{"compound": "MoCr2O9", "space_group": "P4/mmm", "system": "5 GPa", "method": "AM05", "remark": "doubtful", "electronic density of states near the Fermi level (within about 0.4 eV) [states/eV per atom]": 0.453}
{"compound": "ZrSi2O6", "space_group": "C222", "method": "DFT-r2SCAN", "longest O–neighbour distance in the first coordination sphere [Å]": 1.617}
{"compound": "MoHfN2", "space_group": "P-6m2", "method": "DFT (LDA)", "remark": "doubtful: it includes the strain energy of another functional's geometry", "heat of formation [eV atom⁻¹]": -1.3}
{"compound": "SnZrSr2O6", "space_group": "P4/mmm", "method": "DFT-PBEsol", "elastic modulus C33 [GPa]": 319.2, "elastic modulus C44 [GPa]": 78.40}
{"compound": "ZnHgCd3Te5", "space_group": "Cm", "method": "DFT-PBE", "effective mass of electrons [m_e]": 0.05}
{"compound": "Ga2CdS4", "space_group": "Fd-3m", "system": "using the CdAl2S4 cell parameters", "method": "B3LYP", "theoretical smallest direct gap [eV]": 3.191, "experiment": "unstrained Ga2CdS4 (I-4): smallest direct gap 3.44 eV (optical absorption)"}
{"compound": "MoW4", "space_group": "C2/m", "system": "biaxial ε∥ = +1.6%, (100) plane", "method": "DFT-PBEsol", "atomic volume [Å^3/atom]": 16}
{"compound": "BiCuBa", "space_group": "P63/mmc", "system": "1 GPa", "method": "DFT-r2SCAN", "cell length a [Å]": 4.693, "c-axis lattice parameter [Å]": 9.497, "D_calc [g/cm^3]": 7.514, "mean distance to the closest neighbouring atom [Å]": 3.007, "average of the 3 shortest interatomic distances from the Cu site [Å]": 2.710, "experiment": "BiCuBa (P63/mmc) at ambient pressure: a = 4.726, c = 9.438 Å (diffraction)"}
{"compound": "PdCo3Si4", "space_group": "R3", "system": "4 GPa", "method": "DFT-PBEsol", "atomic volume [Å^3/atom]": 11}
{"compound": "TaLuO4", "space_group": "P21/c", "method": "SevenNet-0 (machine-learned potential)", "Voigt–Reuss–Hill shear modulus [GPa]": 52.92, "isotropic Young's modulus in the Voigt–Reuss–Hill (VRH) scheme [GPa]": 129.3, "polycrystalline Poisson's ratio ν (Hill average)": 0.222, "speed of sound (longitudinal, polycrystalline) [km s⁻¹]": 3.994, "aggregate shear-wave velocity VS [km s⁻¹]": 2.387, "Debye temperature derived from elastic moduli [K]": 338.8}
{"compound": "Al3CuNiRh", "space_group": "Cmcm", "method": "DFT (LDA)", "atomic volume [Å^3/atom]": 13}
{"compound": "B3As2Sb", "space_group": "P3m1", "system": "-2.4% uniaxial strain along [0001]", "method": "GW (G0W0 from PBE)", "theoretical smallest direct gap [eV]": 2.122}